{"formula": "hexagonal close-packed Ni(0001) surface", "case": "16.3-Å-thick slab", "xc": "PBEsol", "remark": "doubtful: it includes the strain energy of another functional's geometry", "surface energy γ [J/m²]": 2.22, "experimental value": "Ni (Fm-3m): mean surface energy 1.9 J/m² (solid-vapour, near melting point)"}
{"formula": "InVC2 (indium vanadium carbide)", "sg": "R3m, No. 160", "xc": "PBEsol", "G_Hill [GPa]": 46.75, "E_Hill [GPa]": 126.9, "second-order elastic constant C11 [GPa]": 231.8, "second-order elastic constant C12 [GPa]": 129.2}
{"formula": "intermetallic TiNbRu2", "sg": "P4/mmm, No. 123", "case": "neutral V_{Ru} center, 32-atom supercell, referenced to the pure elements", "xc": "MACE-MPA-0 (machine-learned potential)", "E_f [eV]": 1.69}
{"formula": "TiTaSi4 (titanium tantalum silicide)", "sg": "Amm2, No. 38", "case": "(010)-oriented surface, 3.5-Å-thick slab", "xc": "r2SCAN+SOC", "vacuum work function [eV]": 4.73}
{"formula": "2H-PbI2", "sg": "P-3m1", "case": "sheet, 1 layer", "xc": "PBE0@PBE", "E_vac − E_CBM [eV]": 3.27}
{"formula": "rock salt MgO", "case": "neutral V_{Mg} center, supercell size: 32 atoms, chemical potential limit: O-rich", "xc": "AM05", "remark": "doubtful: it includes the strain energy of another functional's geometry", "E_f [eV]": 3.07}
{"formula": "Hf2ZrTiN4 (hafnium zirconium titanium nitride)", "sg": "Pmmm, No. 47", "case": "C_{N} center (next to 4 Hf and 2 Ti), 25% C doping", "xc": "PBE", "N(E) within ~0.4 eV of EF [states/eV per atom]": 0.311}
{"formula": "galena (PbS)", "sg": "Fm-3m", "case": "neutral S-on-Pb antisite, 32-atom cell, S-rich", "xc": "PBEsol", "E_f [eV]": 1.75}
{"formula": "ordered GaSe0.25S0.75", "sg": "Cm, No. 8", "case": "isolated sheet, 2-layer slab", "xc": "PBE0@PBE", "calculated E_gap [eV]": 3.47}
{"formula": "SiC", "sg": "P3m1, No. 156", "case": "P_{C} center (site 4 of 5), substituted fraction x = 1/20", "xc": "r²SCAN", "unit cell dimension a [angstrom]": 3.107, "c lattice constant [angstrom]": 12.73, "⟨dNN⟩ (dopant site, 4-fold coordination) [angstrom]": 2.157, "volume change per atom [%]": 3.020}
{"formula": "L12 Ni3Pt", "sg": "Pm-3m, No. 221", "xc": "PBEsol", "unit cell dimension a [angstrom]": 3.599, "volumetric mass density [g/cc]": 13.22, "avg. NN distance rNN [angstrom]": 2.545, "minimum distance between any two atoms [angstrom]": 2.545, "experimental value": "a = 3.646 Å (295 K)"}
{"formula": "ScLa2FeO6 (scandium lanthanum iron oxide)", "sg": "R-3, No. 148", "xc": "r2SCAN+rVV10", "remark": "not the ground state", "volume per atom [Å³ per atom]": 12.6}
{"formula": "permingeatite (Cu3SbSe4)", "case": "(100)-oriented surface, 11.3-Å-thick slab", "xc": "PBEsol", "remark": "doubtful: the cell's symmetry or starting geometry may have kept it from a lower structure", "vacuum work function [eV]": 5.25}
{"formula": "rutile TiO2", "sg": "P42/mnm", "case": "(110) surface, 9.7 Å film", "xc": "LDA", "calculated E_gap [eV]": 1.45, "experimental value": "bulk TiO2 (rutile, P42/mnm): band gap 3.1 eV (bulk)"}
{"formula": "In4AlP5", "sg": "Cm", "case": "neutral In vacancy (site 1 of 4), 30-atom cell", "xc": "PBEsol", "net μ_spin per cell [μ_B]": 1.032, "largest local magnetic moment (spin contribution) [μ_B]": 0.186}
{"formula": "Hf2Nb2C2PN", "sg": "I4/mmm, No. 139", "xc": "PBE", "remark": "doubtful: it includes the strain energy of another functional's geometry", "HfNbCN–HfNbCP mixing energy (P4/mmm endmembers as reference) [meV/atom]": 54.24}
{"formula": "SnSi3CGe3(010) surface", "sg": "Cm, No. 8", "case": "7.6-Å-thick slab", "xc": "PBE", "surface energy γ [J/m²]": 0.73}
{"formula": "intermetallic FeNi3", "sg": "Fm-3m, No. 225", "xc": "PBEsol", "volumetric mass density [g/cc]": 9.015, "avg. NN distance rNN [angstrom]": 2.403, "unit cell dimension a [angstrom]": 5.549, "mean nearest-neighbour (NN) distance of iron for a coordination number of 8 [angstrom]": 2.403, "mean nearest-neighbour (NN) distance of nickel for a coordination number of 8 [angstrom]": 2.403}
{"formula": "intermetallic KHg2", "sg": "Imma, No. 74", "xc": "r²SCAN", "volume per atom [Å³ per atom]": 31.5, "experimental value": "volume 30.55 Å³/atom (diffraction)"}
{"formula": "Si2WGeO8", "sg": "I-42m, No. 121", "xc": "rev-vdW-DF2", "remark": "doubtful: the cell and its end members may not have kept one structure", "SiGeO4–SiWO4 mixing energy (P-4m2 endmembers as reference) [meV/atom]": 31.63}
{"formula": "ordered Ge0.5Si0.5O2", "sg": "C2221, No. 20", "xc": "r²SCAN", "volume per atom [Å³ per atom]": 14.3}
{"formula": "intermetallic Au3CuSn4(100) surface", "sg": "C2/m, No. 12", "case": "5.4-Å-thick slab", "xc": "PW91", "vacuum work function [eV]": 4.12}
{"formula": "Ni11Ge2Te4", "sg": "P4mm, No. 99", "case": "S_{Te} center (site 4 of 4), 25% S doping", "xc": "PBE+D3(BJ)", "unit cell dimension a [angstrom]": 3.643, "c lattice constant [angstrom]": 18.24, "⟨dNN⟩ (dopant site, 4-fold coordination) [angstrom]": 2.201, "volume change per atom [%]": -3.996}
{"formula": "monoclinic ZrO2", "sg": "P21/c, No. 14", "xc": "PBE", "minimum distance between any two atoms [angstrom]": 2.052}
{"formula": "VNbS4", "sg": "Pm", "case": "sheet, 2 layers", "xc": "PBE+D3(BJ)", "avg. NN distance rNN [angstrom]": 2.388, "thickness d from the bottommost to the topmost atom [angstrom]": 8.990, "average layer-to-layer distance [angstrom]": 5.872}
{"formula": "W3S4Se2", "sg": "Cm, No. 8", "case": "isolated sheet, thickness 1 layer", "xc": "HSE06@PBE", "remark": "doubtful", "E_vac − E_CBM [eV]": 3.01}
{"formula": "Sn3Ge2SiN8", "sg": "Pm, No. 6", "case": "C_{N} center (site 8 of 8), 12.5% C doping", "xc": "PBEsol", "net μ_spin per cell [μ_B]": 1, "largest local magnetic moment (spin contribution) [μ_B]": 0.350}
{"formula": "FeB-type TiSi(001) surface", "sg": "Pnma, No. 62", "case": "7.4-Å-thick slab", "xc": "PBE", "N(E) within ~0.2 eV of EF [states/eV per atom]": 1.059}
{"formula": "B6C3SeS2", "case": "isolated sheet", "xc": "r2SCAN+rVV10", "electron effective mass [m_e]": 0.46}
{"formula": "ordered Mg0.25Zn0.75O", "sg": "P3m1, No. 156", "case": "La_{Mg} center, substituted fraction x = 1/4", "xc": "PBEsol", "substitution energy E_sub [eV]": 0.28}
{"formula": "PtBiSb (platinum bismuth antimonide)", "sg": "R3, No. 146", "case": "In_{Bi} center (site 1 of 2), 12.5% In doping", "xc": "r2SCAN+rVV10", "N(E) within ~0.4 eV of EF [states/eV per atom]": 0.329}
{"formula": "CsHgSb", "sg": "P63/mmc", "case": "Ge substituting for Sb, 1 in 8", "xc": "PBEsol", "unit cell dimension a [angstrom]": 4.813, "c lattice constant [angstrom]": 11.59, "⟨dNN⟩ (dopant site, 3-fold coordination) [angstrom]": 2.620, "volume change per atom [%]": -1.179}